Calculated properties

optB88-vdW predicts that the strontium niobium vanadium oxide SrNb₂V₂O₁₁ in Cm, monoclinic has a calculated maximum gap around the Fermi energy of 2.377 eV and a calculated E_gap (HOMO-LUMO) of 2.377 eV. Measurements on it find a band gap of 2.01 eV (powder, UV-vis diffuse reflectance). SCAN predicts that the (11-20) surface of ScAgSn in P-6m2 (4.7 Å film) has a calculated VBM–CBM gap of 0.00 eV. r²SCAN gives the lanthanum iron ruthenium germanide LaFeRuGe₂ in I-4m2, tetragonal an average DOS within approximately ±0.4 eV of the Fermi level of 0.703 states/eV per atom. rMS-RPBEl predicts that V6GeAs in Pm-3 (remark: doubtful: it includes the strain energy of another functional's geometry) has an alloy formation enthalpy from the Pm-3n parent compounds V₃Ge and V₃As of -6.943 meV atom⁻¹. r2SCAN+SOC gives the (11-20) surface of indium tin telluride InSn₂Te₃ in P-3m1, trigonal (6.6 Å film) (remark: doubtful) an average DOS within approximately ±0.2 eV of the Fermi level of 0.332 states/eV per atom. PBEsol predicts that intermetallic NiPdTl₁₂ in I4/mmm, tetragonal has a V/N of 26.1 Å3/atom. r²SCAN gives an intermetallic IrPdCuGa(110) slab in F-43m, cubic (6.3 Å film) an average DOS within approximately ±0.2 eV of the Fermi level of 0.754 states/eV per atom. PBEsol predicts that the (100) surface of Hf4AlP in I422 (13.1 Å film) has a calculated VBM–CBM gap of 0.00 eV. HSE06 predicts that Au substituting for Ag (AuAg) (site 3 of 3) in intermetallic AgAl in P3m1, trigonal (8.33% Au) has an average DOS within approximately ±0.4 eV of the Fermi level of 0.241 states/eV per atom. r2SCAN+rVV10 gives the neutral O vacancy (VO) (next to 1 B) in Ba₂PbB₆O₁₂ in R-3, rhombohedral (42-atom cell, from the pure elements) an E_f of 6.24 eV. PBEsol predicts that Ca substituting for Ba (CaBa) in intermetallic Ba₂Ag₃GaAl₄ in C222, orthorhombic (1 in 6) has an average DOS within approximately ±0.4 eV of the Fermi level of 0.536 states/eV per atom. MS1 predicts that the (001) surface of Ta3Al2C in P4132 (8.8 Å film) has an E_vac − EF of 3.99 eV. HSE06 gives the neutral As vacancy (VAs) (next to 4 Al) in Ga₃Al₂As₃Sb₂ in Imm2, orthorhombic (30-atom cell, from the pure elements) (remark: doubtful: it includes the strain energy of another functional's geometry) an E_f of 4.37 eV. r2SCAN-L gives B substituting for N (BN) in Ti₄SnSiN₂ in P-6m2, hexagonal (1 in 8) (remark: doubtful: it includes the strain energy of another functional's geometry) an energy of substitution of 2.08 eV. HSE06 predicts that S substituting for N (next to 2 Ti and 4 V) in Zr2Ti3V3N4 in Pm (1 in 8) has an average DOS within approximately ±0.4 eV of the Fermi level of 0.409 states/eV per atom. HSE06 gives the (100) surface of TlHBr2 in I4/mcm (14.7 Å film) a valence band maximum below the vacuum level of 6.62 eV.